Calculated properties

* ordered Hf0.75Ti0.25C (I4/mmm, No. 139): BEEF-vdW mean density of states in a window of roughly ±0.2 eV centred on EF 0.140 states/eV per atom
* Ge1 Si5 (Imm2, No. 44), uniaxial strain ∥ [001]: +1%: GGA-PBEsol unit-cell edge length a 3.857 Å, cell parameter along the b axis 11.56 Å, c-axis lattice parameter 5.518 Å, ρ 2.876 g/cm³, average nearest-neighbor distance 2.360 Å, minimum first-shell distance around Ge 2.392 Å
* As1 P1 Rb2 Se6 (Imm2, No. 44): HLE16 electron band mass 0.74 m_0
* CsCl-type cobalt monosilicide: r²SCAN+rVV10 mean density of states in a window of roughly ±0.4 eV centred on EF 0.498 states/eV per atom, spin polarisation near the Fermi level -64.09 %, largest atomic spin magnetic moment 0.953 μ_B
* Mo1 O8 Si1 Y2 (I-4, No. 82), ε_biax = +1.2% in the (001) plane: GGA-PBEsol mean atomic volume 11.6 Å³ per atom
* Al1 Ga2 N1 Sb2 (P3m1, No. 156): MS-PBEl mean density of states in a window of roughly ±0.2 eV centred on EF 0.198 states/eV per atom
* Mo1 Ni1 Pt2 (P4/mmm, No. 123): HSE C13 133.8 GPa, C33 209.2 GPa, C44 132.8 GPa, largest atomic spin magnetic moment 1.774 μ_B, Poisson's ratio from the Hill-averaged bulk and shear moduli 0.265, polycrystalline P-wave velocity 4.560 km/s
* Hf4PbSiAs6 (I-42m): GGA-PBEsol lowest zone-center optical phonon frequency (negative if imaginary) 59.49 cm⁻¹
* Ba1 In2 O4 (P21/m, No. 11): GGA-PBEsol harmonic mean of the directional hole effective masses 1.419 m_0, Hill shear modulus 41.54 GPa, VRH-averaged elastic modulus E 110.3 GPa, Poisson's ratio from the Hill-averaged bulk and shear moduli 0.328, polycrystalline P-wave velocity 4.973 km/s, aggregate shear-wave velocity VS 2.515 km/s
* anti-CdI2-type dititanium oxide (P-3m1, No. 164), shear strain of +1.5% between the [11-20] and [1-100] directions: HSE (remark: without LO-TO splitting) top zone-centre optical mode 506 cm⁻¹
* Hf1 O4 Pb1 (Cmmm, No. 65): DSH calculated Eg^dir 3.193 eV
* PbBe2ZnSe4 (Pm): r²SCAN mean atomic volume 22.7 Å³ per atom
* 2H-silicon carbide (P63mc, No. 186), ε_biax = +0.8% in the (11-20) plane: Tersoff (force field) mean atomic volume 9.9 Å³ per atom [measured: unstrained SiC (P63mc): volume 10.34 Å³/atom (diffraction)]
* BaZrP2O8 (P-3m1): HSE06+BSE ground-state direct-exciton binding energy 1.301 eV, lowest dipole-allowed exciton energy 4.887 eV, 589 nm refractive index with excitonic contributions included 1.764
* VCu (P4/mmm): GGA-PBEsol mean atomic volume 12.2 Å³ per atom
* In1 Nb6 Sn1 (Pm-3, No. 200), uniaxial strain ∥ [001]: +1%: r²SCAN mean density of states in a window of roughly ±0.2 eV centred on EF 1.404 states/eV per atom, strain-induced change in total energy 0.207 meV atom⁻¹, uniaxial tensile stress (negative in compression) 0.803 GPa